Simulation summary

Experimentally, BiNbO4 (P-1) has a band gap of 3.36 eV (powder, diffuse reflectance). Calculations on BiNbO4 (P-1, triclinic) with AM05 yield a theoretical bandgap of 2.59 eV.
With r2SCAN, we obtain for BaY2Se3 (P-3m1, trigonal) (P3m1 order with 17% unlike pairs) a cell volume per atom of 27.3 Å^3/atom.
With MACE-MPA-0 (machine-learned potential), we obtain for FePd5Sb (P4/mmm) (-0.75% uniaxial strain along [110]) a cell volume per atom of 16.7 Å^3/atom.
With r2SCAN, we obtain for Ta5Mo (Cmmm) a cell volume per atom of 17.7 Å^3/atom.
In the lab, unstrained ScF3 (Pm-3m) shows a density of 2.5 g/cm³. With PBEsol, we obtain for ScF3 (Pm-3m, cubic) (-3% uniaxial strain along [110]) a mass density of 2.612 g/cm^3, an average nearest-neighbor distance ⟨d_NN⟩ of 2.009 angstrom, a shortest Sc–X distance (X in the first shell) of 2.007 angstrom, a longest Sc–X distance (X = first-shell neighbor) of 2.014 angstrom and an average lateral strain of 1.171 %.
With HSE06, we obtain for Hf3TiRh4Si4 (Pm, monoclinic) a theoretical bandgap of 0.00 eV.
With AM05, we obtain for In4P2BiSb (Pmm2, orthorhombic) (-1% uniaxial strain along [100]) a theoretical bandgap of 0.00 eV.
With r2SCAN, we obtain for Au2Pb5 (R-3m) (at 1 GPa) a cell volume per atom of 28.7 Å^3/atom.
Calculations on montroydite (HgO) (-0.8% biaxial strain in the (010) plane) with LDA (remark: doubtful: it relaxed to a cell whose proportions differ from the given one's by over 8%) yield a hole effective mass (harmonic mean over directions) of 0.782 mₑ, a strain energy of 1.183 meV per atom and an avg. in-plane stress (+ = tension) of -1.677 GPa.
Calculations on wolframite-type MnMoO4 (P2/c) (on the lattice of MgMoO4) with r2SCAN yield a total magnetic moment per atom of 0.83 μB per atom.
With SevenNet-0 (machine-learned potential), we obtain for ZrPt2Sn (P42/mmc) (remark: doubtful: it relaxed to a cell whose proportions differ from the given one's by over 8%; without LO-TO splitting) a highest Γ-point phonon frequency of 203 cm-1.
With PET-OMat-S (machine-learned potential), we obtain for SrMnAlIn2 (P4/mmm, tetragonal) (remark: not the ground state) a B_0 of 53 GPa.